Computed values

Mo4Rh8Co3Ni (Cm, No. 8), -1% (010) biaxial strain by GGA-PBEsol → largest Mo–ligand distance in the first coordination shell 2.705 angstrom, strain component in the direction normal to (010) 0.725 %
BTe3O3F15 (P63/m, No. 176), -3% (0001) biaxial strain by HSE06+D3 → lattice parameter a 8.891 angstrom, c-axis length 9.085 angstrom, density 3.879 g/cm^3, mean nearest-neighbour distance 1.744 angstrom, distance from tellurium to the closest atom in its first coordination shell 1.826 angstrom, largest Te–ligand distance in the first coordination shell 1.871 angstrom; vs expt.: unstrained BTe3O3F15 (P63/m): a = 9.218, c = 9.207 Å (diffraction)
La2NiCuSi4 (Amm2, No. 38), +2.4% biaxial strain parallel to (001), zero out-of-plane strain by GGA-PBEsol → density of electronic states g(E) within roughly 0.2 eV on either side of the Fermi level 0.308 states/eV per atom, total energy per atom referenced to zero strain 14.75 meV per atom, average in-plane stress (tensile positive) 5.261 GPa
Na2ScPSe2S2 (P2/m, No. 10) by HSE → E_f -1.07 eV atom⁻¹
Hf5ZrN2 (C2) by BEEF-vdW → calculated energy band gap 0.00 eV
SnClI (Pnma, No. 62) by rVV10 → volume per atom 31.9 Å^3/atom
Si6H16O4P2 (P-1, No. 2) by r2SCAN+D3(BJ) → calculated energy band gap 3.86 eV
YRh6Ge4 (P-6m2, No. 187) by rMS-RPBEl → density of electronic states g(E) within roughly 0.4 eV on either side of the Fermi level 0.419 states/eV per atom
zinc-blende manganese monotelluride, -0.75% (111) biaxial strain by r²SCAN → net spin moment 2.50 μB/atom
Te2O2SeS (Pm, No. 6), +2% (001) biaxial strain by HSE06+D3 → calculated energy band gap 2.10 eV
As2TeSeBr2 (Pm, No. 6), Pm-type order, 62% pairs of dissimilar atoms by HSE06+D3(BJ) → calculated energy band gap 1.33 eV
Ag6GeSO8 (I41/amd, No. 141), +3% shear deformation between [100] and [001] by SCAN+rVV10 → total energy per atom referenced to zero strain 1.035 meV per atom, σ_shear 0.903 GPa
Cu2BiMnSe4 (I-42m, No. 121), keeping the Cu2InMnSe4 lattice by GGA-PBEsol → density of electronic states g(E) within roughly 0.2 eV on either side of the Fermi level 0.356 states/eV per atom, electron spin polarization in an energy window around E_F 85.47 %, largest local spin magnetic moment μ_spin 3.552 μB
Al8N2P4SbAs (Amm2, No. 38), -2.25% uniaxial strain parallel to [001] by r²SCAN → density of electronic states g(E) within roughly 0.4 eV on either side of the Fermi level 0.039 states/eV per atom, total energy per atom referenced to zero strain 2.334 meV per atom, tension-positive uniaxial stress -1.732 GPa
Mg4IrPdIn2 (P-6m2, No. 187) by LDA → volume per atom 18.7 Å^3/atom
FePdSb (P4/nmm, No. 129), +−+− spin arrangement by HSE12 → calculated energy band gap 0.00 eV
Cd3Zn2Te5 (I-4m2) by GGA-PBEsol → bulk modulus 45 GPa
NiCo3Si8 (Cmmm, No. 65) by LAK → density of electronic states g(E) within roughly 0.4 eV on either side of the Fermi level 0.264 states/eV per atom
BaMgCdGa2 (F222) by GGA-PBEsol → density of electronic states g(E) within roughly 0.4 eV on either side of the Fermi level 0.467 states/eV per atom
Sr2Sc2O5 (P4/mmm, No. 123), -3% uniaxial strain parallel to [100] by SevenNet-0 (machine-learned potential) → total energy per atom referenced to zero strain -0.514 meV per atom, tension-positive uniaxial stress 0.095 GPa
B8 baria, -1% (10-10) biaxial strain by PET-MAD-S 1.6 (machine-learned potential) → volume per atom 20.4 Å^3/atom
Sc3NiGa3Ge2 (P-62m, No. 189) by r²SCAN → calculated energy band gap 0.00 eV
Pt3Cu4 (R3m, No. 160), +2% biaxial strain parallel to (0001), zero out-of-plane strain by r²SCAN → mean nearest-neighbour distance 2.600 angstrom, distance from platinum to the closest atom in its first coordination shell 2.645 angstrom, largest Pt–ligand distance in the first coordination shell 2.917 angstrom
Fe-langasite Sr3Fe3Si2SbO14, 120-degree spin ordering by GGA-PBEsol → net spin moment 0.00 μB/atom